| compound | space group | theory | result | experiment |
|---|---|---|---|---|
| Ba2GeTe2S2 | P21/m | r²SCAN+rVV10 | bulk modulus 32 GPa | - |
| (110)-oriented tetragonal Bi2InTe surface | P4/mmm | r²SCAN+rVV10 | surface energy 0.37 J/m2 | - |
| Sr2AgScO4 | P4/mmm | HSE06 | calculated least direct gap 3.24 eV; calculated band gap with spin-orbit coupling 3.12 eV | - |
| InSbSe | C2/m | HSE06 | calculated band gap 1.42 eV | - |
| tetragonal La4SiTe3 | I4/mmm | r²SCAN+rVV10 | elongation of the equilibrium shape 1.08; flatness of the equilibrium shape 1; mean surface energy of the equilibrium shape 0.66 J/m²; formation energy of a 5 nm particle -1.429 eV per atom; sphericity of the equilibrium shape 0.83 | - |
| hexagonal TaTe2 | P-6m2 | rev-vdW-DF2 | formation energy -0.31 eV/atom | - |
| cubic Pt6Ca2B | Fm-3m | r2SCAN | density 14.64 g/cm³; cohesive energy 5.74 eV/atom; states at Fermi level 0.45 per eV per atom | - |
| corundum-type Nb2Mg4O9 | - | r2SCAN | formation energy -3.00 eV/atom | formation enthalpy -3.057 eV/atom (powder, DSC heat of reaction of MgO with Nb2O5) |